DFT results

Within r²SCAN+U, Na2Mn3Cl8 (R-3m, #166) is found to have a theoretical density of 2.61 g/cm^3 and a decomposition energy ΔEd (compound minus competing phases) of 1 meV atom⁻¹.
Within PBE, Sr2Cu3O4Cl2 (I4/mmm, #139) is found to have a formation energy of -1.52 eV atom⁻¹.
La2CdTe4 (I-42d, #122) was studied in r²SCAN+rVV10, where its theoretical density equals 6.68 g/cm^3, its decomposition energy ΔEd (compound minus competing phases) equals 105 meV atom⁻¹ and its E_coh equals 4.22 eV atom⁻¹.
Within HSE06, CsCdBrCl2 (P4/mmm, #123) is found to have a computed Eg^dir of 3.22 eV.
Within PBE, MnBe (Pm-3m, #221) is found to have a largest local moment of 2.35 μ_B, a net magnetization of 1.44 T, a modulus of the electron spin polarization P(EF) of 47 % and an energy of the lowest non-ferromagnetic order relative to the ferromagnetic state of 71 meV per magnetic atom.
Within r²SCAN+U, Pb2MnF6 (Fmm2, #42) is found to have a total magnetic moment per atom of 0.00 μB/atom.
CsRb2BiF6 (R3, #146) was studied in r²SCAN, where its computed band-gap energy equals 5.33 eV.
CuMgGaO4 (Imma, #74) was studied in r²SCAN, where its formation energy equals -1.83 eV atom⁻¹.
CrTcSbO6 (P42nm, #102) was studied in r²SCAN+U, where its formation energy equals -1.92 eV atom⁻¹.
Within PBE, Eu2Nb5O9 (P4/mmm, #123) is found to have a formation energy of -2.51 eV atom⁻¹.
When ScNbO4 (P2/c) is measured, the optical gap is 4.8 eV (from a fit with excitons, not a Tauc plot, at room temperature, by diffuse reflectance, on a powder). wolframite-type scandium niobate (P2/c, #13) was studied in r²SCAN, where its computed Eg^dir equals 4.04 eV.
In experiments on K2ReCl6 (Fm-3m), the formation enthalpy is -1333 kJ/mol, or -1.535 eV/atom (solution thermochemistry). antifluorite K2ReCl6 (Fm-3m) was studied in r²SCAN, where its formation energy equals -1.58 eV atom⁻¹.